First-principles data

## Sn2ZnCo3 (P6/mmm)
r²SCAN results
net magnetization: 0.73 μ_B/atom

## MnLiNaO2 (I212121)
GGA-PBEsol results
formation energy from the elements: -1.37 eV atom⁻¹

## CoMn2O4 (cobalt manganite) (I41/amd)
GGA-PBE results
formation energy from the elements: -1.41 eV atom⁻¹

## CoBeCl4 (I-4)
r2SCAN+U results
formation energy from the elements: -1.33 eV atom⁻¹

## MnCr2O6 (Pnnm)
r²SCAN results
maximum atomic magnetic moment μ_max: 2.36 μB
magnetisation μ0M: 0.14 T
absolute value of the spin polarization at EF: 100 %
ferromagnetic stabilization energy relative to the lowest competing magnetic order: -8 meV per magnetic atom

## AgBaF6 (P-1)
r²SCAN results
maximum atomic magnetic moment μ_max: 0.38 μB
magnetisation μ0M: 0.00 T
ferromagnetic stabilization energy relative to the lowest competing magnetic order: -4 meV per magnetic atom

## HfPbF7 (Pm)
GGA-PBE results
Pb-s weight at the VB edge: 35 %

## CsFeO2 (Fd-3m)
r2SCAN+U results
formation energy from the elements: -1.76 eV atom⁻¹

## CuAu-ordered copper aluminum sulfide
r²SCAN results
high-frequency dielectric constant ε∞ (r2SCAN): 5.96

## FeSb2O6 (P42/mnm)
r2SCAN+U results
degree of spin polarisation of a current flowing in the best direction: 0.0 %
maximum altermagnetic splitting ΔE_max: 0.00 eV
mean altermagnetic band splitting: 0.000 eV
energy gain of the most stable altermagnetic configuration over the lowest non-altermagnetic one: -6.2 meV per magnetic atom

## B2 RhY
GGA-PBE results
volume per atom: 20.2 Å³ per atom
measured: volume = 19.77 Å³/atom (diffraction)

## MgPtO4H2 (Pm)
HSE06+D3 results
volume per atom: 8.2 Å³ per atom

## CsPb2I5 (I4/mcm)
r2SCAN+rVV10 results
formation energy from the elements: -1.01 eV atom⁻¹

## Zn2SiS4 (I-42m)
HSE results
calculated electronic band gap: 4.20 eV

## Ga3NaTe5 (P1)
HSEsol results
formation energy from the elements: -0.50 eV atom⁻¹

## Tl2HgGeS4 (Pmn21)
r²SCAN results
net magnetization: 0.00 μ_B/atom

## ZnCsBr3 (Pm-3m)
r2SCAN+rVV10 results
net magnetization: 0.00 μ_B/atom

## Li2HfN2 (R-3m)
HSE results
calculated minimum vertical gap between the valence and conduction bands: 3.18 eV

## Ga2Te5 (digallium pentatelluride) (I4/m), ISPIN = 1
r²SCAN results
calculated electronic band gap: 1.31 eV
measured: Ga2Te5 (I4/m): smallest direct gap = 1.36 eV (film, optical absorption corrected for scattering)

## ReCa2N3 (Cmc21)
GGA-PBE results
formation energy from the elements: -0.71 eV atom⁻¹

## NaCu3TiS4 (P-43m)
HSE results
calculated minimum vertical gap between the valence and conduction bands: 3.15 eV

## Co2SrGe2 (I4/mmm)
GGA-PBE results
net magnetization: 0.00 μ_B/atom

## Cu3TlS2 (R-3m)
HSE results
calculated minimum vertical gap between the valence and conduction bands: 2.26 eV
ρ: 5.09 g cm⁻³

## Ir2RbGe2 (I4/mmm)
r²SCAN results
volume per atom: 22.6 Å³ per atom